Relaxed structures from a DFT study of K on Hf's site in HfS2 (P-3m1)

They can include metastable forms and reference structures, such as a clean host or a free molecule. Learned potentials proposed many of the starting structures, and made any amorphous part.

A periodic cell (Hf35KS72, charge +1), relaxed in r2SCAN+rVV10:
108
Lattice="10.8913 -6.2881 -5.8801 0 12.5762 -5.8801 10.8913 6.2881 5.8801" pbc="T T T"
S 9.118 7.305 -7.35
S 11.026 -2.113 -7.313
S 9.108 1.011 -7.286
S 12.746 1.048 -7.254
S 7.323 4.174 -7.338
S 10.925 4.163 -7.281
S 14.542 4.175 -7.259
S 12.74 7.309 -7.283
S 16.35 7.292 -7.255
S 10.932 10.424 -7.338
S 18.228 10.362 -7.309
S 14.566 10.463 -7.28
S 5.428 7.319 -7.231
S 7.258 10.492 -7.234
S 3.631 10.471 -6.985
Hf 10.902 -0.039 -5.861
Hf 9.109 3.098 -5.863
Hf 10.96 6.241 -5.864
Hf 7.372 6.253 -5.905
Hf 9.151 9.344 -5.907
Hf 12.754 9.414 -5.862
Hf 16.371 9.427 -5.857
Hf 7.325 -0.093 -5.832
Hf 14.539 0.033 -5.792
Hf 12.73 3.121 -5.821
Hf 16.345 3.132 -5.825
Hf 18.125 6.248 -5.791
Hf 14.548 6.27 -5.822
Hf 5.51 9.385 -5.773
Hf 14.627 12.563 -5.832
Hf 12.758 -3.105 -5.742
Hf 3.847 6.165 -5.674
Hf 19.951 9.358 -5.736
Hf 7.467 12.439 -5.678
Hf 1.913 9.443 -5.377
Hf 3.663 12.473 -5.379
S 11.013 -4.333 -4.677
S 20.136 11.484 -4.67
S 9.118 -1.108 -4.442
S 12.734 -1.032 -4.369
S 7.261 2.092 -4.445
S 10.903 2.064 -4.414
S 14.541 2.122 -4.366
S 5.564 5.155 -4.387
S 9.103 5.212 -4.434
S 12.707 5.234 -4.392
S 16.316 5.201 -4.366
S 7.364 8.317 -4.421
S 18.146 8.339 -4.364
S 10.919 8.364 -4.435
S 14.549 8.38 -4.412
S 9.201 11.459 -4.39
S 12.704 11.52 -4.446
S 16.398 11.51 -4.442
S 3.76 8.253 -4.26
S 5.617 11.47 -4.263
S 1.733 11.567 -4.312
S 19.639 1.228 -1.637
S 12.759 1.014 -1.469
S 2.869 1.227 -1.494
S 4.95 1.199 -1.466
S 10.909 4.149 -1.477
S 12.746 7.333 -1.477
S 16.387 7.295 -1.467
S 12.318 13.973 -1.464
S 11.252 15.76 -1.491
S 9.017 0.962 -1.423
S 16.309 1.03 -1.422
S 7.235 4.17 -1.392
S 14.559 4.164 -1.449
S 18.146 4.212 -1.418
S 5.469 7.336 -1.379
S 9.088 7.322 -1.444
S 7.265 10.451 -1.379
S 10.892 10.503 -1.391
S 14.562 10.564 -1.421
S 3.712 4.297 -1.339
S 9.019 13.492 -1.337
Hf 11.003 -0.03 -0.083
Hf 18.317 -0.044 -0.052
Hf 20.085 3.01 -0.055
Hf 9.088 3.109 -0.051
Hf 10.935 6.256 -0.091
Hf 16.413 9.338 -0.083
Hf 12.738 9.428 -0.051
Hf 12.763 3.101 -0.048
Hf 16.404 3.091 0.013
Hf 14.579 6.25 -0.048
Hf 7.29 6.298 0.017
Hf 9.074 9.392 0.016
Hf 5.437 3.255 0.156
Hf 10.786 12.518 0.157
S 10.907 2.053 1.342
S 14.562 8.381 1.343
S 7.271 2.049 1.411
S 18.217 2.055 1.424
S 9.142 5.201 1.407
S 12.738 5.214 1.385
S 16.342 5.222 1.448
S 10.951 8.337 1.407
S 12.745 11.532 1.413
S 14.529 2.093 1.455
S 5.5 5.303 1.535
S 7.293 8.358 1.457
S 9.041 11.44 1.535
S 3.703 2.166 1.635
S 10.861 14.564 1.638
K 11.221 6.094 4.012

A periodic cell (Hf17KS36, charge -1), relaxed in r2SCAN+rVV10 with forces of up to 0.10 eV/Å left:
54
Lattice="10.8913 0 0 5.4457 9.4321 0 0 0 11.7602" pbc="T T T"
Hf 9.062 2.99 0.032
Hf 5.456 3.189 0.142
Hf 10.859 6.161 0.083
Hf 3.679 6.327 0.056
Hf 7.204 6.292 0.086
Hf 1.844 3.126 0.159
Hf 12.817 9.268 0.29
Hf 9.012 9.243 0.457
S 10.925 1.777 1.054
S 9.056 5.08 1.474
S 12.695 5.156 1.529
S 7.174 8.287 1.538
S 14.568 8.332 1.504
S 7.203 2.04 1.565
S 3.642 2.078 1.618
S 5.409 5.22 1.574
S 10.925 8.239 1.615
S 1.776 1.065 4.422
S 5.415 1.058 4.45
S 9.029 1.072 4.433
S 3.591 4.24 4.442
S 7.231 4.232 4.444
S 10.841 4.224 4.448
S 5.406 7.333 4.457
S 9.035 7.338 4.476
S 12.673 7.348 4.484
Hf 10.85 0.011 5.809
Hf 12.673 3.178 5.834
Hf 3.598 0.019 5.861
Hf 7.223 0.018 5.888
Hf 5.413 3.174 5.854
Hf 9.022 3.17 5.87
Hf 7.214 6.298 5.909
Hf 10.852 6.306 5.916
Hf 14.485 6.306 5.914
S 3.59 2.133 7.251
S 7.21 2.128 7.286
S 10.857 2.112 7.281
S 5.406 5.242 7.323
S 9.033 5.248 7.337
S 12.671 5.239 7.328
S 7.213 8.42 7.309
S 10.846 8.415 7.328
S 14.503 8.423 7.325
K 10.991 0.335 9.895
S 2.84 1.147 10.234
S 8.258 1.158 10.237
S 4.946 1.158 10.277
S 5.444 6.948 10.282
S 10.909 4.109 10.366
S 7.211 4.163 10.442
S 3.615 4.191 10.462
S 9.084 7.311 10.502
S 12.647 7.3 10.454

A periodic cell (Hf35KS72, charge -1), relaxed in r2SCAN+rVV10:
108
Lattice="10.8913 -6.2881 -5.8801 0 12.5762 -5.8801 10.8913 6.2881 5.8801" pbc="T T T"
S 11.002 -2.147 -7.309
S 9.077 1.003 -7.296
S 12.72 1.035 -7.269
S 7.279 4.153 -7.311
S 10.88 4.152 -7.291
S 14.505 4.176 -7.269
S 5.44 7.305 -7.261
S 9.06 7.278 -7.319
S 12.698 7.298 -7.286
S 16.321 7.306 -7.253
S 10.874 10.43 -7.32
S 18.116 10.423 -7.282
S 14.509 10.452 -7.264
S 7.217 10.478 -7.239
S 3.662 10.499 -7.119
Hf 10.865 -0.053 -5.883
Hf 9.065 3.091 -5.852
Hf 10.891 6.236 -5.874
Hf 9.075 9.33 -5.914
Hf 12.704 9.398 -5.867
Hf 7.278 -0.087 -5.842
Hf 14.515 0.048 -5.804
Hf 12.689 3.123 -5.843
Hf 16.328 3.16 -5.832
Hf 7.244 6.221 -5.848
Hf 3.6 6.253 -5.816
Hf 14.521 6.27 -5.828
Hf 18.165 6.299 -5.816
Hf 5.414 9.331 -5.779
Hf 16.348 9.416 -5.817
Hf 19.99 9.485 -5.814
Hf 14.556 12.543 -5.82
Hf 18.228 12.529 -5.835
Hf 12.76 -3.107 -5.729
Hf 7.359 12.436 -5.708
Hf 3.607 12.401 -5.386
S 10.997 -4.366 -4.716
S 9.094 -1.112 -4.456
S 19.919 11.481 -4.472
S 12.705 -1.039 -4.375
S 10.881 2.042 -4.428
S 7.248 2.062 -4.435
S 14.505 2.128 -4.382
S 5.46 5.161 -4.428
S 9.078 5.191 -4.428
S 12.676 5.219 -4.412
S 16.312 5.215 -4.393
S 3.633 8.289 -4.369
S 7.299 8.313 -4.413
S 10.864 8.349 -4.444
S 18.124 8.337 -4.388
S 14.484 8.359 -4.406
S 1.715 11.449 -4.4
S 9.103 11.454 -4.401
S 12.636 11.496 -4.435
S 16.293 11.498 -4.394
S 5.562 11.425 -4.264
S 19.547 1.197 -1.581
S 3.002 1.205 -1.509
S 12.702 7.292 -1.481
S 10.884 16.289 -1.512
S 8.963 0.983 -1.393
S 12.684 1.011 -1.431
S 16.239 1.024 -1.392
S 5.075 1.219 -1.419
S 10.861 4.127 -1.443
S 14.502 4.143 -1.431
S 7.211 4.166 -1.351
S 18.112 4.201 -1.419
S 5.439 7.34 -1.379
S 9.049 7.314 -1.441
S 16.359 7.293 -1.442
S 10.867 10.442 -1.441
S 7.238 10.456 -1.392
S 14.538 10.459 -1.444
S 9.036 13.527 -1.39
S 12.734 13.527 -1.387
S 3.711 4.287 -1.313
Hf 14.549 6.248 -0.056
Hf 10.889 6.252 -0.084
Hf 12.715 9.415 -0.068
Hf 10.926 -0.036 -0.038
Hf 20.033 2.995 -0.044
Hf 9.052 3.111 0.018
Hf 12.704 3.094 0.004
Hf 16.362 3.091 0.014
Hf 7.267 6.316 0.025
Hf 9.059 9.436 0.006
Hf 16.346 9.388 -0.026
Hf 10.874 12.564 0.013
Hf 12.63 15.712 0.052
Hf 5.428 3.265 0.221
S 10.868 2.043 1.412
S 9.098 5.22 1.431
S 12.695 5.218 1.396
S 16.304 5.221 1.448
S 10.905 8.334 1.392
S 14.511 8.35 1.357
S 12.691 11.436 1.446
S 7.247 2.039 1.462
S 14.491 2.085 1.464
S 18.166 2.09 1.461
S 7.264 8.378 1.452
S 9.08 11.467 1.475
S 10.874 14.585 1.505
S 3.672 2.129 1.635
S 5.467 5.331 1.559
K 11.275 6.49 3.936

A periodic cell (Hf35KS72, charge +1), relaxed in r2SCAN+rVV10:
108
Lattice="10.8913 -6.2881 -5.8801 0 12.5762 -5.8801 10.8913 6.2881 5.8801" pbc="T T T"
K 10.879 5.921 -9.878
S 3.726 10.473 -7.516
S 18.041 10.473 -7.516
S 7.338 10.486 -7.415
S 14.428 10.485 -7.417
S 10.882 -2.153 -7.317
S 9.077 1.068 -7.33
S 12.692 1.066 -7.327
S 10.884 4.178 -7.264
S 5.409 7.33 -7.293
S 9.072 7.284 -7.289
S 12.694 7.284 -7.29
S 16.357 7.327 -7.294
S 10.885 10.459 -7.338
S 7.227 4.18 -7.229
S 14.541 4.179 -7.225
Hf 5.535 9.516 -6.032
Hf 16.231 9.514 -6.035
Hf 10.883 -0.068 -5.898
Hf 9.096 9.434 -5.897
Hf 12.672 9.433 -5.898
Hf 9.12 -3.283 -5.831
Hf 12.652 -3.279 -5.844
Hf 5.474 3.057 -5.8
Hf 9.062 3.103 -5.835
Hf 12.704 3.101 -5.833
Hf 16.293 3.057 -5.796
Hf 7.235 6.277 -5.832
Hf 10.884 6.262 -5.789
Hf 14.53 6.28 -5.832
S 9.046 -1.009 -4.459
S 12.714 -1.01 -4.459
S 5.339 5.272 -4.462
S 16.427 5.274 -4.46
S 7.225 8.413 -4.488
S 14.543 8.415 -4.488
S 5.573 11.539 -4.548
S 9.086 11.531 -4.503
S 12.681 11.529 -4.503
S 16.193 11.535 -4.548
S 7.256 2.055 -4.417
S 10.882 2.07 -4.44
S 14.509 2.055 -4.413
S 9.047 5.233 -4.404
S 12.718 5.232 -4.404
S 10.884 8.394 -4.435
S 3.509 8.932 -4.405
S 18.254 8.923 -4.409
S 2.494 10.749 -4.39
S 19.272 10.738 -4.39
S 10.892 -3.796 -4.257
S 9.027 13.473 -1.616
S 12.742 13.474 -1.614
S 10.884 16.895 -1.551
S 5.479 1.058 -1.52
S 9.108 1.069 -1.515
S 12.659 1.071 -1.515
S 16.291 1.055 -1.516
S 7.238 4.193 -1.472
S 10.883 4.209 -1.484
S 14.531 4.189 -1.473
S 7.244 10.359 -1.493
S 10.884 10.382 -1.458
S 14.523 10.358 -1.498
S 3.605 4.158 -1.447
S 18.164 4.152 -1.445
S 9.063 7.322 -1.443
S 12.703 7.323 -1.445
S 5.439 7.358 -1.431
S 16.325 7.357 -1.434
S 1.76 0.914 -1.22
S 20.012 0.909 -1.209
Hf 9.133 15.666 -0.498
Hf 12.634 15.667 -0.495
Hf 3.69 0.002 -0.151
Hf 14.507 12.347 -0.21
Hf 7.261 12.351 -0.207
Hf 7.296 0.023 -0.093
Hf 10.884 0.008 -0.056
Hf 14.469 0.022 -0.092
Hf 18.077 -0.001 -0.147
Hf 9.059 3.134 -0.06
Hf 12.707 3.136 -0.06
Hf 18.189 6.208 -0.053
Hf 10.883 12.522 -0.103
Hf 5.418 3.139 -0.027
Hf 16.351 3.139 -0.025
Hf 3.577 6.207 -0.045
Hf 10.885 6.227 -0.019
Hf 7.237 6.256 -0.016
Hf 14.527 6.255 -0.019
Hf 9.1 9.345 0.025
Hf 12.668 9.345 0.023
S 10.883 14.691 1.11
S 12.718 11.558 1.349
S 3.676 1.998 1.419
S 18.091 1.995 1.423
S 7.273 2.084 1.371
S 10.884 2.097 1.374
S 14.494 2.083 1.37
S 5.425 5.215 1.404
S 9.069 5.219 1.401
S 12.699 5.219 1.403
S 16.342 5.216 1.4
S 9.049 11.559 1.35
S 7.274 8.342 1.456
S 14.495 8.341 1.453
S 10.885 8.354 1.464

A periodic cell (Hf17KS36, charge +1), relaxed in r2SCAN+rVV10 with forces of up to 0.14 eV/Å left:
54
Lattice="10.8913 0 0 5.4457 9.4321 0 0 0 11.7602" pbc="T T T"
Hf 11.1 6.372 0.058
S 3.679 2.107 1.149
S 7.342 2.035 1.34
S 5.441 5.347 1.313
S 9.07 5.218 1.361
S 13.308 7.641 1.402
S 11.274 2.862 1.492
S 8.156 8.306 1.488
S 12.322 4.674 1.594
S 10.253 8.295 1.587
K 16.129 9.274 1.973
S 5.413 0.994 4.424
S 3.582 4.165 4.434
S 7.233 4.158 4.444
S 1.758 0.999 4.455
S 9.049 0.998 4.458
S 10.841 4.174 4.512
S 5.403 7.309 4.46
S 9.053 7.273 4.51
S 12.643 7.279 4.513
Hf 5.403 3.098 5.838
Hf 9.036 3.106 5.9
Hf 12.674 3.11 5.886
Hf 7.224 6.245 5.9
Hf 14.472 6.243 5.902
Hf 9.05 9.397 5.881
Hf 12.655 9.385 5.893
Hf 10.853 6.248 5.964
Hf 16.3 9.39 5.973
S 3.601 2.059 7.295
S 7.215 2.057 7.3
S 10.857 2.062 7.338
S 5.408 5.187 7.302
S 9.015 5.187 7.342
S 12.691 5.18 7.339
S 7.239 8.345 7.333
S 14.476 8.344 7.338
S 10.847 8.374 7.335
S 1.823 1.024 10.109
S 12.701 7.322 10.094
S 5.645 1.119 10.169
S 7.362 4.22 10.233
S 3.793 4.289 10.162
S 10.939 4.321 10.212
S 9.248 7.282 10.205
S 5.611 7.577 10.486
S 9.409 0.987 10.594
Hf 3.676 0.12 11.28
Hf 1.949 3.081 11.284
Hf 3.83 6.402 11.427
Hf 7.454 0.083 11.494
Hf 9.176 3.236 11.635
Hf 7.421 6.302 11.608
Hf 5.555 3.196 11.753

A periodic cell (Hf35KS72, charge +1), relaxed in r2SCAN+rVV10:
108
Lattice="10.8913 -6.2881 -5.8801 0 12.5762 -5.8801 10.8913 6.2881 5.8801" pbc="T T T"
K 11.223 6.479 -9.854
S 10.857 -1.994 -7.492
S 3.701 10.401 -7.488
S 9.041 1.129 -7.388
S 5.499 7.268 -7.388
S 12.743 1.036 -7.267
S 7.291 4.21 -7.312
S 10.952 4.23 -7.265
S 16.334 7.347 -7.301
S 9.138 7.371 -7.263
S 7.27 10.518 -7.266
S 14.531 10.475 -7.298
S 18.221 10.518 -7.282
S 14.56 4.187 -7.2
S 12.734 7.353 -7.236
S 10.905 10.515 -7.199
Hf 10.786 0.05 -6.011
Hf 5.434 9.315 -6.009
Hf 9.073 3.178 -5.872
Hf 7.289 6.27 -5.872
Hf 16.413 9.474 -5.866
Hf 12.738 3.142 -5.803
Hf 16.409 3.23 -5.774
Hf 10.927 6.309 -5.763
Hf 14.577 6.315 -5.807
Hf 9.088 9.461 -5.802
Hf 12.756 9.467 -5.805
Hf 20.076 9.556 -5.796
Hf 10.999 12.595 -5.774
Hf 18.312 12.611 -5.803
S 9.019 -0.923 -4.519
S 7.265 2.12 -4.475
S 10.891 2.065 -4.463
S 5.468 5.231 -4.475
S 3.71 8.271 -4.517
S 7.233 8.399 -4.462
S 11.249 -3.192 -4.363
S 12.318 -1.407 -4.391
S 14.561 2.002 -4.436
S 9.083 5.244 -4.408
S 12.74 5.236 -4.378
S 16.385 5.271 -4.389
S 10.905 8.414 -4.377
S 14.561 8.406 -4.41
S 18.146 8.353 -4.428
S 2.862 11.34 -4.358
S 4.943 11.368 -4.385
S 16.307 11.536 -4.432
S 9.013 11.607 -4.432
S 12.758 11.556 -4.389
S 19.634 11.342 -4.219
S 5.615 1.093 -1.593
S 3.756 4.317 -1.595
S 1.731 0.998 -1.543
S 9.202 1.108 -1.471
S 18.141 4.229 -1.486
S 12.71 7.338 -1.461
S 5.564 7.415 -1.474
S 16.314 7.367 -1.488
S 14.537 10.445 -1.487
S 12.732 13.601 -1.485
S 12.701 1.049 -1.408
S 16.399 1.058 -1.414
S 10.921 4.203 -1.42
S 14.547 4.191 -1.446
S 7.363 4.252 -1.437
S 9.1 7.357 -1.419
S 7.261 10.478 -1.407
S 10.902 10.506 -1.444
S 9.118 13.675 -1.41
S 20.131 1.083 -1.182
S 11.003 16.902 -1.165
Hf 3.661 0.093 -0.473
Hf 1.909 3.124 -0.479
Hf 7.467 0.129 -0.18
Hf 3.848 6.405 -0.185
Hf 5.507 3.181 -0.086
Hf 19.951 3.211 -0.116
Hf 18.125 6.322 -0.063
Hf 14.537 12.534 -0.064
Hf 12.756 15.674 -0.112
Hf 14.627 0.013 -0.02
Hf 16.364 3.138 0.002
Hf 9.149 3.223 0.047
Hf 12.757 3.155 0.006
Hf 7.366 6.315 0.047
Hf 10.961 6.328 0.006
Hf 14.549 6.296 -0.032
Hf 16.344 9.436 -0.03
Hf 9.112 9.472 0.009
Hf 12.725 9.451 -0.033
Hf 10.902 12.607 0.006
Hf 7.322 12.665 -0.021
S 3.628 2.097 1.128
S 7.258 2.077 1.372
S 14.562 2.109 1.431
S 5.424 5.247 1.372
S 12.739 5.258 1.426
S 16.35 5.272 1.4
S 10.924 8.402 1.428
S 14.536 8.392 1.403
S 12.743 11.523 1.4
S 9.106 11.559 1.429
S 10.932 2.144 1.477
S 18.226 2.204 1.451
S 9.117 5.264 1.485
S 7.323 8.396 1.479
S 11.023 14.681 1.457

A periodic cell (Hf17KS36, charge +1), relaxed in r2SCAN+rVV10 with forces of up to 0.13 eV/Å left:
54
Lattice="10.8913 0 0 5.4457 9.4321 0 0 0 11.7602" pbc="T T T"
Hf 9.379 3.069 0.032
Hf 11.044 6.391 0.038
Hf 3.832 6.359 0.123
Hf 5.548 3.115 0.203
Hf 2.068 3.42 0.19
Hf 9.202 9.423 0.434
Hf 7.502 6.372 0.572
S 11.259 1.625 0.915
S 14.826 8.521 1.11
S 7.501 2.174 1.488
S 9.38 5.133 1.546
S 12.875 5.421 1.575
S 11.172 8.446 1.551
S 3.746 2.239 1.674
S 5.527 5.237 1.651
S 7.471 8.373 1.788
S 5.306 1.044 4.416
S 1.747 1.066 4.42
S 8.954 1.054 4.368
S 3.508 4.147 4.432
S 7.151 4.167 4.445
S 5.348 7.287 4.39
S 12.571 7.299 4.414
S 10.804 4.167 4.462
S 8.995 7.311 4.483
Hf 16.237 9.42 5.7
Hf 14.398 6.251 5.801
Hf 12.569 9.418 5.791
Hf 5.318 3.123 5.878
Hf 8.961 3.128 5.866
Hf 12.609 3.136 5.911
Hf 7.163 6.253 5.861
Hf 10.795 6.261 5.915
Hf 8.992 9.416 5.887
S 7.137 2.062 7.249
S 14.391 8.366 7.175
S 10.776 2.025 7.277
S 3.519 2.069 7.344
S 5.313 5.229 7.262
S 8.963 5.208 7.325
S 12.625 5.229 7.326
S 7.129 8.379 7.261
S 10.807 8.382 7.313
K 16.013 9.078 9.47
S 8.54 1.662 10.095
S 6.998 4.564 10.303
S 5.975 6.401 10.317
S 12.891 7.363 10.329
S 3.738 4.142 10.425
S 11.07 4.301 10.411
S 5.327 1.082 10.52
S 9.126 7.444 10.615
S 1.582 1.151 11.006
Hf 7.434 0.063 11.715

A periodic cell (Hf35KS72, charge +1), relaxed in r2SCAN+rVV10:
108
Lattice="10.8913 -6.2881 -5.8801 0 12.5762 -5.8801 10.8913 6.2881 5.8801" pbc="T T T"
S 11.071 -1.989 -7.273
S 9.134 1.082 -7.256
S 12.789 1.109 -7.252
S 7.342 4.229 -7.321
S 10.966 4.228 -7.271
S 16.416 7.331 -7.261
S 5.455 7.397 -7.269
S 9.172 7.382 -7.343
S 12.798 7.379 -7.269
S 18.325 10.39 -7.326
S 7.294 10.497 -7.297
S 10.993 10.478 -7.33
S 14.628 10.504 -7.279
S 14.594 4.232 -7.239
S 3.598 10.581 -6.994
Hf 5.542 3.133 -5.905
Hf 9.148 3.187 -5.853
Hf 7.391 6.343 -5.937
Hf 10.985 6.336 -5.864
Hf 9.164 9.483 -5.879
Hf 16.443 9.47 -5.879
Hf 7.363 -0.004 -5.776
Hf 10.938 0.065 -5.834
Hf 14.637 0.124 -5.832
Hf 12.768 3.192 -5.822
Hf 16.411 3.196 -5.828
Hf 14.594 6.331 -5.816
Hf 18.182 6.281 -5.799
Hf 5.545 9.483 -5.808
Hf 12.805 9.475 -5.832
Hf 14.683 12.602 -5.843
Hf 12.911 -2.855 -5.712
Hf 3.829 6.266 -5.736
Hf 20.04 9.342 -5.742
Hf 3.697 12.582 -5.441
Hf 1.989 9.52 -5.278
S 11.214 -4.521 -4.862
S 20.289 11.514 -4.765
S 9.167 11.572 -4.473
S 16.503 11.557 -4.466
S 9.177 -1.089 -4.437
S 14.596 2.14 -4.38
S 7.311 2.16 -4.413
S 10.943 2.163 -4.397
S 16.372 5.235 -4.364
S 5.571 5.261 -4.421
S 9.126 5.305 -4.446
S 12.761 5.295 -4.399
S 7.374 8.403 -4.441
S 10.961 8.431 -4.431
S 14.631 8.441 -4.41
S 18.217 8.374 -4.371
S 12.775 11.582 -4.439
S 12.784 -0.878 -4.312
S 3.844 8.305 -4.258
S 5.649 11.54 -4.295
S 2.016 11.516 -4.044
S 19.723 1.292 -1.669
S 11.007 4.187 -1.554
S 9.129 1.007 -1.507
S 12.826 1.034 -1.455
S 7.29 4.198 -1.507
S 9.137 7.387 -1.525
S 12.845 7.395 -1.493
S 16.397 1.076 -1.417
S 3.724 4.244 -1.394
S 14.656 4.206 -1.448
S 18.194 4.293 -1.423
S 5.479 7.392 -1.45
S 16.45 7.362 -1.425
S 7.312 10.486 -1.397
S 10.957 10.529 -1.369
S 14.59 10.585 -1.405
S 12.461 13.841 -1.394
S 11.434 15.637 -1.448
S 5.358 1.019 -1.292
S 9.103 13.488 -1.327
S 1.471 1.142 -0.644
Hf 9.154 3.131 -0.171
Hf 20.053 3.124 -0.182
Hf 10.989 6.309 -0.206
Hf 18.405 -0.017 -0.068
Hf 12.819 3.127 -0.091
Hf 7.309 6.306 -0.099
Hf 7.326 0.038 -0.013
Hf 10.997 0.011 -0.046
Hf 16.452 3.127 0.027
Hf 5.539 3.157 0.038
Hf 14.645 6.294 -0.03
Hf 9.122 9.404 -0.007
Hf 12.784 9.454 -0.001
Hf 10.843 12.506 0.219
S 9.15 5.238 1.242
S 10.954 2.137 1.316
S 12.774 5.257 1.323
S 7.408 2.139 1.391
S 14.596 2.14 1.447
S 18.351 2.1 1.397
S 5.573 5.307 1.424
S 10.977 8.323 1.384
S 7.335 8.354 1.405
S 14.603 8.397 1.417
S 16.397 5.254 1.472
S 9.07 11.436 1.548
S 12.81 11.543 1.46
S 3.79 2.267 1.606
S 10.918 14.578 1.668
K 10.843 5.666 3.561

A periodic cell (Hf35KS72, atomic moments summing to 0.7 μB), relaxed in r2SCAN+rVV10:
108
Lattice="10.8913 -6.2881 -5.8801 0 12.5762 -5.8801 10.8913 6.2881 5.8801" pbc="T T T"
K 10.526 6.063 -9.728
S 18.122 10.438 -7.507
S 10.912 -2.019 -7.381
S 12.685 1.107 -7.356
S 14.491 4.206 -7.359
S 16.304 7.257 -7.438
S 3.618 10.481 -7.377
S 7.291 10.494 -7.354
S 9.076 1.139 -7.322
S 10.86 4.235 -7.254
S 5.47 7.339 -7.333
S 9.079 7.351 -7.264
S 12.662 7.353 -7.308
S 10.9 10.528 -7.294
S 14.529 10.534 -7.343
S 7.26 4.22 -7.223
Hf 16.343 9.323 -6.09
Hf 10.887 0.008 -5.894
Hf 12.704 3.136 -5.882
Hf 14.5 6.268 -5.911
Hf 5.433 9.473 -5.935
Hf 9.072 9.473 -5.88
Hf 12.717 9.469 -5.897
Hf 5.426 3.175 -5.842
Hf 9.053 3.151 -5.795
Hf 7.231 6.322 -5.815
Hf 10.884 6.318 -5.77
Hf 10.844 12.614 -5.842
S 18.066 8.281 -4.56
S 9.037 -0.963 -4.494
S 12.737 -0.952 -4.488
S 14.54 2.123 -4.504
S 16.327 5.23 -4.519
S 3.651 8.409 -4.476
S 7.257 8.439 -4.451
S 14.562 8.409 -4.531
S 5.519 11.54 -4.497
S 12.806 11.596 -4.492
S 10.878 -3.746 -4.383
S 7.226 2.109 -4.422
S 10.909 2.124 -4.432
S 5.407 5.288 -4.428
S 9.065 5.278 -4.383
S 12.732 5.256 -4.433
S 10.912 8.452 -4.429
S 16.72 11.357 -4.446
S 18.793 11.365 -4.368
S 9.081 11.562 -4.448
S 2.256 11.368 -4.332
S 16.209 1.143 -1.621
S 5.493 1.084 -1.501
S 12.654 1.125 -1.489
S 20.032 1.144 -1.51
S 3.641 4.222 -1.487
S 7.284 4.214 -1.472
S 14.468 4.259 -1.475
S 18.131 4.289 -1.52
S 5.455 7.354 -1.502
S 9.092 7.351 -1.474
S 12.694 7.381 -1.454
S 7.266 10.45 -1.517
S 10.89 10.528 -1.456
S 9.072 13.629 -1.5
S 1.827 1.064 -1.374
S 9.134 1.08 -1.447
S 10.903 4.225 -1.44
S 16.308 7.417 -1.448
S 14.522 10.513 -1.436
S 12.679 13.664 -1.438
S 10.784 17.029 -1.041
Hf 18.163 0.168 -0.493
Hf 14.402 0.144 -0.188
Hf 7.231 0.035 -0.056
Hf 3.606 0.056 -0.103
Hf 16.351 3.237 -0.107
Hf 20.015 3.15 -0.073
Hf 3.604 6.281 -0.079
Hf 7.251 6.306 -0.057
Hf 18.168 6.315 -0.061
Hf 5.445 9.414 -0.073
Hf 7.248 12.526 -0.093
Hf 9.002 15.674 -0.112
Hf 1.781 3.113 -0.024
Hf 5.432 3.175 -0.049
Hf 9.072 3.177 -0.013
Hf 12.694 3.246 0.027
Hf 10.878 6.336 -0.01
Hf 14.524 6.342 -0.034
Hf 9.077 9.448 -0.049
Hf 12.7 9.473 -0.023
Hf 10.889 12.604 0.014
Hf 14.506 12.641 -0.029
Hf 12.64 15.798 -0.033
S 18.108 2.073 1.234
S 3.664 2.128 1.394
S 7.265 2.12 1.388
S 10.896 2.147 1.44
S 14.551 2.093 1.35
S 5.444 5.274 1.372
S 9.068 5.279 1.405
S 12.705 5.294 1.439
S 16.329 5.263 1.379
S 7.253 8.406 1.374
S 10.88 8.422 1.41
S 14.486 8.41 1.436
S 9.043 11.534 1.385
S 12.696 11.57 1.416
S 10.804 14.706 1.419

A periodic cell (Hf17KS36, charge +1), relaxed in HSE06 with forces of up to 0.11 eV/Å left:
54
Lattice="10.8913 0 0 5.4457 9.4321 0 0 0 11.7602" pbc="T T T"
Hf 9.378 3.067 0.035
Hf 11.031 6.397 0.036
Hf 3.818 6.365 0.123
Hf 5.545 3.114 0.181
Hf 2.075 3.434 0.194
Hf 9.2 9.426 0.432
Hf 7.497 6.369 0.578
S 11.273 1.64 0.947
S 14.833 8.536 1.09
S 7.492 2.177 1.477
S 9.381 5.129 1.545
S 11.172 8.451 1.545
S 5.515 5.228 1.636
S 12.862 5.437 1.577
S 3.749 2.241 1.665
S 7.469 8.377 1.787
S 5.307 1.039 4.417
S 1.755 1.062 4.423
S 8.956 1.057 4.372
S 3.512 4.138 4.434
S 7.157 4.164 4.448
S 5.356 7.282 4.388
S 12.572 7.294 4.416
S 10.805 4.165 4.473
S 8.997 7.313 4.488
Hf 16.239 9.417 5.695
Hf 14.406 6.249 5.797
Hf 12.575 9.414 5.787
Hf 5.328 3.119 5.879
Hf 8.966 3.124 5.873
Hf 12.611 3.128 5.917
Hf 7.164 6.252 5.863
Hf 10.799 6.26 5.921
Hf 8.993 9.416 5.893
S 14.4 8.366 7.173
S 10.779 2.016 7.276
S 3.529 2.069 7.341
S 7.144 2.052 7.253
S 5.317 5.227 7.266
S 8.965 5.207 7.322
S 12.636 5.227 7.321
S 7.126 8.378 7.258
S 10.814 8.384 7.309
K 16.016 9.069 9.466
S 8.538 1.66 10.095
S 6.987 4.573 10.3
S 5.97 6.395 10.32
S 12.881 7.361 10.336
S 3.737 4.151 10.416
S 11.07 4.299 10.421
S 5.323 1.077 10.513
S 9.106 7.447 10.618
S 1.557 1.159 11.027
Hf 7.431 0.071 11.709
